{"compound": "MoWSTe3", "space_group": "#156", "system": "+2.4% biaxial (0001) strain at constant perpendicular cell length", "method": "DFT-r2SCAN", "computed band gap Eg [eV]": 0.00}
{"compound": "HInO2", "space_group": "#31", "system": "under biaxial strain of -1.2% in the (001) plane", "method": "PBE0@PBE", "computed band gap Eg [eV]": 4.10, "experiment": "HInO2 (Pmn21): optical gap 3.7 eV (at an unstated temperature, by diffuse reflectance, on a powder)"}
{"compound": "MnPTe3", "system": "free-standing 2D crystal, biaxial in-plane strain ε = -1.5%", "method": "DFT (LDA)", "computed band gap Eg [eV]": 0.00}
{"compound": "LiKTe", "space_group": "#129", "system": "under biaxial strain of +1.5% in the (001) plane", "method": "HSEsol", "computed band gap Eg [eV]": 3.25}
{"compound": "Pb4AuPd", "space_group": "#97", "method": "TPSS", "computed band gap Eg [eV]": 0.00}
{"compound": "Mn2ScSb2", "space_group": "#164", "system": "under biaxial strain of -2.4% in the (0001) plane", "method": "AM05", "computed band gap Eg [eV]": 0.00}
{"compound": "SiGe", "space_group": "#51", "system": "under biaxial strain of +2.4% in the (100) plane", "method": "PW91", "remark": "doubtful: the gap is so narrow that the bands may be crossed or inverted", "computed band gap Eg [eV]": 0.07, "experiment": "Si0.5Ge0.5 (alloy, amorphous): optical gap 1.43 eV (film, hydrogenated a-Si,Ge:H, about 50 at.% Ge, magnetron sputtered, Tauc plot)"}
{"compound": "Sn2Si4CGe5", "space_group": "#1", "system": "under +3% shear between [001] and [010]", "method": "DFT-r2SCAN", "computed band gap Eg [eV]": 0.00}
{"compound": "Sn2Ge5Si", "space_group": "#156", "system": "under biaxial strain of -2.4% in the (0001) plane", "method": "DFT-PBEsol", "computed band gap Eg [eV]": 0.00}
{"compound": "InGa2YN4", "space_group": "#119", "method": "DFT (LDA)", "remark": "doubtful: the gap is so narrow that the bands may be crossed or inverted", "computed band gap Eg [eV]": 0.10}
{"compound": "Sn2Hf2S3Se5", "system": "free-standing 2D crystal", "method": "DFT-HSE06", "computed band gap Eg [eV]": 1.57}
{"compound": "HfTiPb2O6", "space_group": "#25", "method": "r2SCAN0", "computed band gap Eg [eV]": 4.50}
{"compound": "Cd2AsCl", "space_group": "#156", "method": "DFT-HSE06", "computed band gap Eg [eV]": 0.00}
{"compound": "KO3Cl phase II", "system": "fixed KO3Br cell", "method": "HSE06@PBE", "computed band gap Eg [eV]": 6.84, "experiment": "unstrained KO3Cl (P21/m): band gap 8.0 eV (reflection and photoemission yield spectra)"}
{"compound": "SnIn8SiO16", "space_group": "#2", "system": "P = 6 GPa", "method": "PBE0@PBE", "computed band gap Eg [eV]": 3.57}
{"compound": "Li2HfTeO6", "space_group": "R3", "method": "DFT-HSE06", "computed band gap Eg [eV]": 4.97, "experiment": "band gap 3.98 eV (powder)"}
{"compound": "Hf3ZrO8", "space_group": "C2/m", "system": "-3% biaxial strain in the (001) plane", "method": "GW (G0W0 from PBE)", "computed band gap Eg [eV]": 5.61}
{"compound": "caesium selenide", "space_group": "#194", "system": "P = 0.5 GPa", "method": "DFT-r2SCAN", "computed band gap Eg [eV]": 2.56}
{"compound": "rutile GeO2", "space_group": "P42/mnm", "system": "started as rutile", "method": "HSE06@PBE", "computed band gap Eg [eV]": 3.42, "experiment": "band gap 4.6 eV (rutile, single crystal, spectroscopic ellipsometry)"}
{"compound": "ZnMgO2", "space_group": "#6", "method": "GLLB-SC", "computed band gap Eg [eV]": 3.82, "experiment": "Mg0.5Zn0.5O (alloy): band gap 4.5 eV (film, metastable solid solution)"}
{"compound": "MoHfSe4", "system": "free-standing 2D crystal", "method": "DFT-PBEsol", "computed band gap Eg [eV]": 0.00}
{"compound": "NiPtTe2", "space_group": "#160", "system": "+1% biaxial (0001) strain at constant perpendicular cell length", "method": "DFT-PBE", "computed band gap Eg [eV]": 0.00}
{"compound": "ZrGe2SiO8", "space_group": "#5", "method": "HSE06@PBE", "computed band gap Eg [eV]": 6.29}
{"compound": "strontium nitride chloride", "space_group": "#166", "method": "LAK", "computed band gap Eg [eV]": 2.22}
{"compound": "Cd2HgSeTe2", "space_group": "P3m1", "method": "PBEsol0", "remark": "doubtful: the run may have ended in a false, metastable or unconverged electronic or spin state", "computed band gap Eg [eV]": 0.00}
{"compound": "Ga3PAsSb", "space_group": "#44", "method": "r2SCAN+D3(BJ)", "computed band gap Eg [eV]": 0.72}
{"compound": "BST50", "space_group": "#6", "method": "revPBE", "computed band gap Eg [eV]": 2.08, "experiment": "Ba0.5Sr0.5TiO3 (alloy, Pm-3m): optical gap 3.05 eV (film, spin-coated at 5500 rpm on Si, annealed at 850 C, Tauc plot from reflectance)"}
{"compound": "CuSbTe2O8", "space_group": "#6", "system": "fixed CuSbSe2O8 cell", "method": "DFT-HSE06", "remark": "doubtful: the step to a band edge, which was taken from another method's bands, may not hold here", "computed band gap Eg [eV]": 0.43}
{"compound": "Ge4SSe3", "space_group": "#6", "system": "under biaxial strain of -1% in the (001) plane", "method": "HSE06@PBE", "computed band gap Eg [eV]": 1.09, "experiment": "GeS0.25Se0.75 (alloy, Pnma): band gap 1.27 eV (nanostructure, diffuse reflectance)"}
{"compound": "PtSnS2Se2", "space_group": "#156", "system": "under +1.12% shear between [11-20] and [0001]", "method": "PBE0@PBE", "computed band gap Eg [eV]": 1.22}
{"compound": "NiMnCl4", "space_group": "#65", "system": "under +2.25% shear between [001] and [010]", "method": "DFT-PBE", "remark": "doubtful: the gap is so narrow that the bands may be crossed or inverted", "computed band gap Eg [eV]": 0.11}
{"compound": "yttrium nickel borocarbide", "space_group": "#139", "system": "under biaxial strain of -1% in the (001) plane", "method": "DFT-PBE", "computed band gap Eg [eV]": 0.00, "experiment": "unstrained YNi2B2C (I4/mmm): band gap 0 eV (a metal, no gap)"}